Calculated properties

[PET-OMAD-S (machine-learned potential)] pseudobrookite-type magnesium dititanate: atomic volume = 11.3 Å3/atom; vs experiment: volume = 11.37 Å³/atom (diffraction)
[PBE] TiCoCu2 (Pmmm): atomic volume = 12.5 Å3/atom
[SCC-DFTB (tight binding)] Ag (silver) (Fm-3m): atomic volume = 19.3 Å3/atom; vs experiment: volume = 17.06 Å³/atom (diffraction)
[MACE-MPA-0 (machine-learned potential)] CdInAlO4 (Imma): atomic volume = 12.5 Å3/atom